Simulation summary

black phosphorus (P) was studied in HSE06+D3(BJ), where its cell volume per atom equals 17.5 Å³/atom. As measured, P (Cmce) has a volume of 19.03 Å³/atom (293 K, diffraction). intermetallic Nb2ZnGa5 [Cmmm, #65] was studied in hybrid DFT (HSE06), where its cell volume per atom equals 15.6 Å³/atom. Within r²SCAN+D3(BJ), InSbS2 [P4/mmm, #123] is found to have a cell volume per atom of 22.7 Å³/atom. sodium lead mercury chloride (Na2PbHgCl6) [R3, #146] (+0.75% uniaxial deformation along [1-100]) was studied in MACE-MPA-0 (machine-learned potential), where its cell volume per atom equals 28.3 Å³/atom. Within vdW-DF3-opt2, AgAlC4N4 [P-43m, #215] is found to have a cell volume per atom of 23.3 Å³/atom. Within PET-MAD-S 1.6 (machine-learned potential), tantalum titanium carbide (Ta2Ti2C3) [R3m, #160] is found to have a cell volume per atom of 11.9 Å³/atom. Within PET-MAD-S 1.6 (machine-learned potential), potassium mercury tin selenide (K2HgSnSe4) [I-42m, #121] ((001) biaxial strain, ε = -3%) is found to have a cell volume per atom of 27.5 Å³/atom. As measured, unstrained K2HgSnSe4 (I-42m) has a volume of 28.27 Å³/atom (diffraction). Pb2SnS3 [Pmmn] was studied in hybrid DFT (HSE06), where its cell volume per atom equals 26.8 Å³/atom. CsGaC2S6 [R-3, #148] was studied in DFT (r2SCAN), where its cell volume per atom equals 25.1 Å³/atom. Within GFN1-xTB (tight binding), In2Ga2BAs5 [I-4m2, #119] is found to have a cell volume per atom of 22.4 Å³/atom. GeSi5 [Imm2, #44] was studied in DFT (PBEsol), where its cell volume per atom equals 20.4 Å³/atom. Within SevenNet-l3i5 (machine-learned potential), merenskyite (PdTe2) (-1% uniaxial deformation along [11-20]) is found to have a cell volume per atom of 25.2 Å³/atom. Experimentally, unstrained PdTe2 (P-3m1) has a volume of 23.90 Å³/atom (113 K, diffraction). Within BLYP, intermetallic TiNi5 [Cmmm, #65] (-3% uniaxial deformation along [001]) is found to have a cell volume per atom of 11.9 Å³/atom. yttrium lutetium oxide (YLuO3) [Pnma, #62] ((001) biaxial strain, ε = +4.5%) was studied in DFT (PBEsol), where its cell volume per atom equals 14.0 Å³/atom. Ca4Zn [I4/mmm] was studied in DFT (r2SCAN), where its cell volume per atom equals 35.2 Å³/atom. intermetallic CaLaPrZn [I4/mmm, #139] was studied in DFT (PBEsol), where its cell volume per atom equals 31.0 Å³/atom.